Calculated properties

sodium chromite (C2/m); HSE06 hybrid DFT; calculated band gap: 4.78 eV
NbAlPb₂O₆ (P4/mmm), uniaxially strained by +3% along [110]; HSE06@PBE; calculated band gap: 2.37 eV
rock-salt tin telluride (Fm3̄m), pressure: 6 GPa; TASK; calculated band gap: 0.00 eV [observed: SnTe (NaCl type, Fm-3m) at ambient pressure: band gap 0.18 eV (300 K)]
NbKO₂S (P4mm), (001) in-plane biaxial strain of +3%; PW91; calculated band gap: 1.65 eV
PbSi₉ (I4̄m2); GFN1-xTB (tight binding); calculated band gap: 0.00 eV
parkerite-type Bi₂Pd₃Se₂, (010) in-plane biaxial strain of +3%; DFT (PBEsol); calculated band gap: 0.00 eV [observed: unstrained Bi2Pd3Se2 (C2/m): band gap 0 eV (a metal, no gap)]
Ga₂VTaBe₂ (P6̄m2); DFT (PBEsol); calculated band gap: 0.00 eV
Mo₂SSe₃ (P3m1); GFN1-xTB (tight binding) (remark: doubtful: it relaxed to a cell whose proportions differ from the given one's by over 8%); calculated band gap: 0.80 eV
MgHfTiO5 (Amm2), -1% biaxial strain in the (100) plane; DFT (PBEsol); calculated band gap: 3.11 eV
Al₄Ga₄As₇Sb (Pm); HSE06@PBE; calculated band gap: 1.16 eV
Ge5Si (I-4m2); DFT (PBEsol); calculated band gap: 0.33 eV
Al₃Ga₂InSb₆ (P31m); DFT (PBE); calculated band gap: 0.19 eV
SnMg₆S₄Te₃ (Immm); SCAN; calculated band gap: 0.00 eV
Fe₂BiScO₆ (R3); r²SCAN+rVV10; calculated band gap: 0.00 eV
Zn4GeS6 (Cc), on the lattice of Zn4SiS6; DFT (PBE); calculated band gap: 1.36 eV
GaAlO3 (R3c), -0.5% uniaxial strain along [1-100]; DFT (PBEsol); calculated band gap: 3.91 eV [observed: GaAlO3 (alloy, R-3c): band gap 6.45 eV (film, XPS energy-loss onset)]